First-principles data

formula & symmetry & case & experiment & functional & remark & result \\
\hline
SrN & #12 & +2.25% shear strain between [100] and [010] & - & DFT (r2SCAN) & - & N(E) within ~0.2 eV of EF 0.499 states/eV per atom; strain energy 0.675 meV/atom; shear component of the stress tensor 0.447 GPa \\
TaK₂Br₆ & #225 & -0.75% biaxial strain in the (001) plane & - & MS2 & - & N(E) within ~0.2 eV of EF 0.985 states/eV per atom \\
PtZn2Ge & P63/mmc & +1.5% biaxial strain in the (0001) plane & - & DFT (r2SCAN) & - & N(E) within ~0.2 eV of EF 0.159 states/eV per atom; strain energy 7.102 meV/atom; mean biaxial stress (tension positive) 4.641 GPa \\
PdPt₂IrSi₄ & #6 & - & - & BLYP & - & N(E) within ~0.2 eV of EF 0.237 states/eV per atom \\
A15 Mo₃Si & #223 & -3% uniaxial strain along [001] & - & hybrid DFT (HSE06) & doubtful & N(E) within ~0.2 eV of EF 0.358 states/eV per atom \\
Co₃Ta & #194 & - & - & DFT-LDA & - & N(E) within ~0.2 eV of EF 0.933 states/eV per atom \\
L10 PtNi & #123 & - & Ni0.5Pt0.5 (alloy, Fm-3m): ordered moment = 0.28 μB (for Ni, magnetic diffuse neutron scattering) & DFT (r2SCAN) & - & N(E) within ~0.2 eV of EF 0.998 states/eV per atom; average Fermi velocity 4.111 10⁵ m/s; spin polarization ratio near the Fermi energy -62.06 %; maximum site-projected spin moment 0.947 μB \\
Ca3Ga4Al2 & C2/m & - & - & SOGGA11 & - & N(E) within ~0.2 eV of EF 0.382 states/eV per atom \\
PtFeCo6 & Cmmm & - & - & DFT (PBEsol) & - & N(E) within ~0.2 eV of EF 1.084 states/eV per atom; spin polarization ratio near the Fermi energy -66.42 %; Voigt–Reuss–Hill shear modulus 105.3 GPa; Hill Young's modulus EH 274.5 GPa; maximum site-projected spin moment 2.689 μB; Poisson's ratio (Voigt–Reuss–Hill average) 0.304 \\
Lu3InC & Pm-3m & +1.6% biaxial strain in the (110) plane & - & WC & - & N(E) within ~0.2 eV of EF 0.136 states/eV per atom; strain energy 6.614 meV/atom; mean biaxial stress (tension positive) 3.348 GPa \\
AsSb & #12 & - & - & HSE06+D3(BJ) & - & N(E) within ~0.2 eV of EF 0.047 states/eV per atom \\
ordered Si₂.₅Ge₀.₅C₂ & #44 & -2% uniaxial strain along [100] & - & DFT (r2SCAN) & - & N(E) within ~0.2 eV of EF 0.087 states/eV per atom; strain energy 3.874 meV/atom; longitudinal stress in uniaxial tension (+) or compression (−) -4.660 GPa \\
Li3Zn & Fm-3m & - & - & DFT (PBEsol) & - & N(E) within ~0.2 eV of EF 0.442 states/eV per atom; average Fermi velocity 7.564 10⁵ m/s; Voigt–Reuss–Hill shear modulus 9.35 GPa; Hill Young's modulus EH 24.94 GPa; elastic modulus C11 27.90 GPa; elastic modulus C12 23.62 GPa \\
Al₂NiIr₂MnNb₂ & #115 & - & - & hybrid DFT (HSE06) & - & N(E) within ~0.2 eV of EF 0.396 states/eV per atom \\
MAX-phase GaNb₂C & - & - & - & revTPSS & - & N(E) within ~0.2 eV of EF 0.426 states/eV per atom \\
CuPdV₃ & #107 & -1.5% biaxial strain in the (001) plane & - & MS1 & - & N(E) within ~0.2 eV of EF 0.845 states/eV per atom \\
Fe₂CuInS₄ & #121 & - & - & OFR2 & - & N(E) within ~0.2 eV of EF 0.677 states/eV per atom; maximum site-projected spin moment 2.873 μB \\
ordered InP₀.₂Sb₀.₈ & #65 & - & - & MS-PBEl & - & N(E) within ~0.2 eV of EF 0.488 states/eV per atom \\
2H-TaSe2 & P63/mmc & +2.4% uniaxial strain along [1-100] & - & HSE06+D3(BJ) & - & N(E) within ~0.2 eV of EF 0.637 states/eV per atom; strain energy 5.774 meV/atom; longitudinal stress in uniaxial tension (+) or compression (−) 3.844 GPa \\
In₂CuAg₂ & #12 & - & - & LAK & - & N(E) within ~0.2 eV of EF 0.257 states/eV per atom \\
Pd₄NiIr & #38 & - & - & vdW-DF2 & - & N(E) within ~0.2 eV of EF 1.826 states/eV per atom; spin polarization ratio near the Fermi energy -34.80 %; maximum site-projected spin moment 0.947 μB \\
Ga₃Nb₄ & #191 & - & - & AM05 & - & N(E) within ~0.2 eV of EF 0.851 states/eV per atom \\
Mg₂CdHf & #123 & - & - & DFT (r2SCAN) & - & N(E) within ~0.2 eV of EF 0.626 states/eV per atom; average Fermi velocity 4.822 10⁵ m/s \\
Ru₂Mo & #12 & +2% uniaxial strain along [100] & - & DFT (r2SCAN) & - & N(E) within ~0.2 eV of EF 0.797 states/eV per atom; strain energy 6.899 meV/atom; longitudinal stress in uniaxial tension (+) or compression (−) 7.657 GPa \\
SnFe₅ & #12 & no spin & - & vdW-DF2 & - & N(E) within ~0.2 eV of EF 1.602 states/eV per atom \\
Au₂Li₇ & #162 & - & - & MS2 & - & N(E) within ~0.2 eV of EF 0.331 states/eV per atom \\
RhCoFe₄ & #216 & - & - & TPSS & - & N(E) within ~0.2 eV of EF 1.391 states/eV per atom; spin polarization ratio near the Fermi energy -32.81 %; maximum site-projected spin moment 2.240 μB \\
Tl₃Ti₂ & #43 & +2.4% shear strain between [001] and [010] & - & DFT (PBEsol) & - & N(E) within ~0.2 eV of EF 0.718 states/eV per atom; strain energy 1.363 meV/atom; shear component of the stress tensor 0.871 GPa \\
CrMo₂NbN₂ & #99 & - & - & DFT (r2SCAN) & doubtful & N(E) within ~0.2 eV of EF 0.441 states/eV per atom; spin polarization ratio near the Fermi energy 21.89 %; maximum site-projected spin moment 2.739 μB \\
Cu₅AgRu₂ & #156 & -3% uniaxial strain along [0001] & - & MS-B86bl & - & N(E) within ~0.2 eV of EF 0.764 states/eV per atom; strain energy 10.29 meV/atom; longitudinal stress in uniaxial tension (+) or compression (−) -7.535 GPa \\
ZnNi₃La₂Sb₄ & #115 & - & - & OFR2 & doubtful: the average over energy may be far from the value at the Fermi level itself, and can even change the other way & N(E) within ~0.2 eV of EF 0.396 states/eV per atom \\
RhAg3Cu4 & P2/m & +1.6% biaxial strain in the (001) plane & - & hybrid DFT (HSE06) & - & N(E) within ~0.2 eV of EF 0.359 states/eV per atom \\